Computed values

PET-OMat-S (machine-learned potential) gives In2Ga2SbAs2P in Pmm2, #25 a volume of 27.3 Å³ per atom.
DFT-PBE gives Ag2Se in I4/mmm (-1% biaxial strain in the (001) plane) a volume of 22.3 Å³ per atom. Experimentally, unstrained Ag2Se (P212121) has a volume of 19.80 Å³/atom (diffraction).
r²SCAN+D3(BJ) predicts that VSnS2Se2 in P3m1, #156 (-0.8% biaxial strain in the (0001) plane) has a volume of 21.8 Å³ per atom.
PET-OMat-S (machine-learned potential) predicts that AgNaSe in Pnma, #62 has a volume of 22.0 Å³ per atom.
DFT-r2SCAN predicts that GaAlP2 in R3m, #160 has a volume of 20.4 Å³ per atom.
MACE-MPA-0 (machine-learned potential) predicts that EuSe in Fm-3m, #225 has a volume of 28.7 Å³ per atom. As measured, it has a volume of 29.66 Å³/atom (diffraction).
MACE-MPA-0 (machine-learned potential) gives AuAlZr2O6 in Pmm2 (at 5 GPa) a volume of 13.4 Å³ per atom.
DFT-r2SCAN gives LaSb2As3 in P-6m2 (+1.5% biaxial strain in the (10-10) plane) a volume of 26.9 Å³ per atom.
DFT-PBEsol predicts that MgZnO2 in P4/mmm has a volume of 9.5 Å³ per atom.
PET-OMat-S (machine-learned potential) predicts that rock-salt YBi has a volume of 31.9 Å³ per atom.
SevenNet-l3i5 (machine-learned potential) gives PdPtCo2O4 in C2/m (-2% biaxial strain in the (010) plane) a volume of 10.7 Å³ per atom.
PET-OMat-S (machine-learned potential) gives Cr4HfVC4 in C2/m, #12 a volume of 10.4 Å³ per atom.